Q: What does PBE give for ordered BaZr₀.₅Ti₀.₅O₃ (space group P4/mmm) (-0.8% equibiaxial strain in (110))?
A: The lattice parameter a is 5.823 Å, the c-axis length is 4.126 Å, the density is 6.051 g/cm³, the avg. NN distance r_NN is 2.196 Å, the distance from zirconium to the closest atom in its first coordination shell is 2.063 Å and the distance from zirconium to the furthest atom in its first coordination sphere is 2.133 Å.

Q: What does PBE+U give for Mn₁₁HgO₁₆ (space group C2)?
A: The lattice parameter a is 9.745 Å, the unit-cell parameter b is 8.276 Å, the c-axis length is 8.387 Å and the interaxial angle β in the conventional cell is 90.00 degrees.

Q: What does PBE give for Pd (space group Fm-3m) (at 5 GPa)?
A: The lattice parameter a is 3.905 Å, the density is 11.87 g/cm³, the avg. NN distance r_NN is 2.761 Å, the distance from palladium to the closest atom in its first coordination shell is 2.761 Å, the distance from palladium to the furthest atom in its first coordination sphere is 2.761 Å and the relative volume variation is -2.708 %.
In experiments on Pd (cubic, Fm-3m) at ambient pressure, a = 3.89 Å. In experiments on Pd (fcc, Fm-3m) at ambient pressure, the density is 11.99 g/cm³ (293 K).

Q: What does r2SCAN+rVV10 give for TiSn3S7Se (space group P3m1)?
A: The lattice parameter a is 3.629 Å, the c-axis length is 23.86 Å, the density is 4.316 g/cm³ and the avg. NN distance r_NN is 2.549 Å.

Task: estimate the PBE result for Lu (space group P63/mmc).
Answer: lattice parameter a 3.503 Å, c-axis length 5.470 Å, density 9.998 g/cm³, avg. NN distance r_NN 3.401 Å, distance from lutetium to the closest atom in its first coordination shell 3.401 Å and distance from lutetium to the furthest atom in its first coordination sphere 3.503 Å
As measured, it has a = 3.516, c = 5.57 Å (hcp, 293 K) and a density of 9.85 g/cm³ (at STP).

Q: What does PBE give for disilicon dinitride oxide (space group Cmc2₁)?
A: The lattice parameter a is 8.966 Å, the unit-cell parameter b is 5.548 Å, the c-axis length is 4.896 Å, the density is 2.733 g/cm³ and the avg. NN distance r_NN is 1.677 Å.
Experimentally, it has a = 8.871, b = 5.491, c = 4.85 Å (diffraction, on the paper's own axes) and a density of 2.81 g/cm³ (orthorhombic, theoretical density).

Task: estimate the PBEsol result for Hf₂CN (space group C2/m) (uniaxial strain ∥ [100]: -1%).
Answer: lattice parameter a 10.57 Å, unit-cell parameter b 3.230 Å, c-axis length 9.132 Å, density 13.51 g/cm³, avg. NN distance r_NN 2.244 Å and distance from carbon to the closest atom in its first coordination shell 2.219 Å

Q: What does r2SCAN give for PbH2GeO4 (space group I-42d) (at 6 GPa)?
A: The lattice parameter a is 7.270 Å, the c-axis length is 6.662 Å, the density is 6.524 g/cm³, the avg. NN distance r_NN is 1.435 Å and the average nearest-neighbor distance at the 8-coordinate Pb site is 2.618 Å.